{"compound": "AlCo4Gd", "space_group": "P6/mmm", "method": "PBE+U", "total magnetic moment per atom [μB/atom]": 0.5, "lab value": "AlCo4Gd (alloy, P6/mmm): saturation moment per atom 0.3333 μB (4 K, magnetisation to 9 T)"}
{"compound": "cubic CsPbF3", "space_group": "Pm-3m", "system": "-0.5% uniaxial strain along [111]", "method": "HSE06@PBE", "calculated minimum direct energy gap [eV]": 3.284}
{"compound": "CCl4OSc4", "system": "freestanding sheet", "method": "DFT (PBEsol)", "E_vac − E_F [eV]": 4.3}
{"compound": "CrMnO4", "space_group": "P21/m", "method": "DFT (PBEsol)", "shortest O–neighbor distance in the first coordination shell [angstrom]": 1.870, "maximum distance from O to its first-shell neighbors [angstrom]": 1.920}
{"compound": "AlGdO3", "space_group": "Pm-3m", "method": "r2SCAN+rVV10", "total magnetic moment per atom [μB/atom]": 1.4}
{"compound": "Hf2Mo3N5", "space_group": "I4/mmm", "method": "DFT (PBEsol)", "ρ_calc [g/cc]": 11.25, "mean NN distance [angstrom]": 2.133, "a [angstrom]": 3.086, "c [angstrom]": 22.15, "average of the 6 shortest interatomic distances from the Mo site [angstrom]": 2.209}
{"compound": "Ge3Si2Sn", "space_group": "Imm2", "system": "uniaxially strained by -3% along [010]", "method": "GFN1-xTB (tight binding)", "energy difference ΔE with respect to the unstrained lattice [meV atom⁻¹]": 6.960, "longitudinal stress in uniaxial tension (+) or compression (−) [GPa]": -3.072}
{"compound": "KO6Sn2Y", "space_group": "Amm2", "system": "at a pressure of 5 GPa", "method": "MACE-MPA-0 (machine-learned potential)", "average volume per atom [Å3/atom]": 13}